Crystal  Symmetry  Theory  Result  measured
Ti2GeC MAX phase  -  PBE+D3  lattice constant a 3.048 angstrom; lattice constant c 12.875 angstrom  a = 3.07, c = 12.93 Å (MAX phase)
TiMn2 Laves phase  -  optB88-vdW  lattice constant a 4.712 angstrom; lattice constant c 7.797 angstrom  a = 4.825, c = 7.917 Å (C14)
tungsten hexachloride  R-3  BEEF-vdW  lattice constant a 6.459 angstrom; lattice constant c 17.604 angstrom  a = 6.09, c = 16.68 Å (α)
CdCl2-type ferrous chloride  -  r2SCAN+rVV10  lattice constant a 3.546 angstrom; lattice constant c 17.450 angstrom  a = 3.579 Å (CdCl2 type)
tetragonal potassium bifluoride  -  PBE  lattice constant a 5.749 angstrom; lattice constant c 6.925 angstrom  a = 5.67, c = 6.81 Å (tetragonal)
FeSi-type osmium monosilicide  P2_13  PBE0  lattice constant a 4.740 angstrom  a = 4.727 Å (experimental value quoted from Göransson et al.)
spessartine (Mn3Al2Si3O12)  -  r2SCAN+rVV10  lattice constant a 11.580 angstrom  a = 11.621 Å (garnet, 298 K, X-ray diffraction)
RhGa3  P4_2/mnm  r2SCAN-L  lattice constant a 6.540 angstrom; lattice constant c 6.733 angstrom  a = 6.481, c = 6.527 Å (powder XRD)
B11 ZrAg  P4/nmm  revTPSS  lattice constant a 3.453 angstrom; lattice constant c 6.556 angstrom  a = 3.47 Å (TiCu type (B11))
Heusler Co2FeGe  Fm-3m  AM05  lattice constant a 5.640 angstrom  a = 5.751 Å (polycrystal, XRD)
C15 ZrFe2  Fd-3m  vdW-DF3-opt2  lattice constant a 6.964 angstrom  a = 7.05 Å (C15)
α-Al2O3  R-3c  PBE0  lattice constant a 4.753 angstrom; lattice constant c 12.977 angstrom  a = 4.758 Å (sapphire)